We ran r2SCAN-L on AlB3P2Bi2 (No. 35) and found that its V/N is 18.1 Å^3/atom.
We ran DFT-PBEsol on Ti2Rh (No. 139) (ε_[001] = -1%, uniaxial) and found that its V/N is 14.8 Å^3/atom.
We ran hybrid DFT (HSE06) on AgPt (No. 129) ((4+4) SL) and found that its V/N is 16.3 Å^3/atom.
Experiment gives unstrained NaMnCl3 (R-3) a volume of 23.36 Å³/atom (diffraction). When NaMnCl3 (No. 148) (biaxial ε∥ = +3%, (11-20) plane) is calculated with DFT (r2SCAN), the V/N is 24.0 Å^3/atom.
When Ba2RhTaO6 (Fm-3m) is calculated with WC, the V/N is 13.1 Å^3/atom.
Experimentally, unstrained CuC2NH2Br (P-1) has a volume of 13.89 Å³/atom (120 K, diffraction). When CuC2NH2Br (No. 2) (biaxial ε∥ = -1.2%, (010) plane) is calculated with r2SCAN+D3(BJ), the V/N is 13.2 Å^3/atom.
We ran r2SCAN+rVV10 on ZnVF6 (No. 149) and found that its V/N is 11.3 Å^3/atom.
When WSSe (No. 160) is calculated with HSE06+D3(BJ), the V/N is 17.7 Å^3/atom.
We ran optB88-vdW on CsCaSb (No. 129) and found that its V/N is 42.6 Å^3/atom.
We ran DFT (r2SCAN) on MgCdZn2S4 (No. 160) and found that its V/N is 21.7 Å^3/atom.
When SrNa2SiTe4 (I-42m) is calculated with PET-OMat-S (machine-learned potential), the V/N is 34.9 Å^3/atom.
We ran DFT (r2SCAN) on InB3Sb4 (No. 8) and found that its V/N is 21.8 Å^3/atom.
When Ba3SrO4 (Pm-3m) is calculated with DFT-PBEsol, the V/N is 19.8 Å^3/atom.
When Al2Ga2S5Se (No. 5) is calculated with hybrid DFT (HSE06), the V/N is 18.1 Å^3/atom.
When PdCu7 (No. 225) is calculated with DFT (LDA), the V/N is 11.4 Å^3/atom.
We ran DFT (r2SCAN) on Ti3In (No. 221) and found that its V/N is 17.9 Å^3/atom.
When MoMn2Pt (No. 123) is calculated with TM (remark: doubtful: it relaxed to a cell whose proportions differ from the given one's by over 8%), the V/N is 13.7 Å^3/atom.
When Zn2SnSe4 (No. 82) (under 6 GPa pressure) is calculated with rVV10, the V/N is 23.5 Å^3/atom.
We ran TM on Al4B2As3Sb3 (No. 156) and found that its V/N is 22.6 Å^3/atom.
We ran BEEF-vdW on Zr3Sb (Pm-3m) and found that its V/N is 22.2 Å^3/atom.
When Y3Au2Ga (P4/mmm) (+0.75% uniaxial strain along [100]) is calculated with HSE12s+SOC, the V/N is 23.2 Å^3/atom.
We ran PET-OMat-S (machine-learned potential) on MoCo (No. 123) and found that its V/N is 12.9 Å^3/atom.
We ran DFT (LDA) on La3Y3InGa2Ge3 (No. 5) (biaxial ε∥ = +3%, (001) plane) and found that its V/N is 25.7 Å^3/atom.
We ran DFT-PBEsol on CaMgIn (P4/nmm) (at 2 GPa) and found that its V/N is 25.9 Å^3/atom.
In experiments on BaAu (Pnma), the volume is 32.83 Å³/atom (diffraction). We ran LAK on BaAu (R-3m) and found that its V/N is 44.1 Å^3/atom.
When Ca2AuMg (No. 123) is calculated with DFT (LDA), the V/N is 24.0 Å^3/atom.
We ran DFT (r2SCAN) on MgLa2SnO6 (No. 148) and found that its V/N is 12.9 Å^3/atom.
When Cd2HgSeTe2 (No. 8) is calculated with PET-MAD-S 1.6 (machine-learned potential), the V/N is 33.2 Å^3/atom.
We ran WC on NiAgIn (No. 216) and found that its V/N is 17.9 Å^3/atom.
When BiAsSe3 (R3m) (at 3 GPa) is calculated with HSE06+D3(BJ), the V/N is 23.0 Å^3/atom.
We ran AM05 on NbRuN2 (Pmc21) and found that its V/N is 11.4 Å^3/atom.
When Pd10CdIn (No. 12) is calculated with OFR2, the V/N is 15.3 Å^3/atom.